Calculated properties

| compound | space group | measured | method | atomic volume [A^3/atom] |
|---|---|---|---|---|
| Ge | - | volume 22.64 Å³/atom (298 K, diffraction) | GFN1-xTB (tight binding) | 24 |
| IrS2 | P42/mnm | IrS2 (Pnma): volume 16.54 Å³/atom (diffraction) | rev-vdW-DF2 | 18 |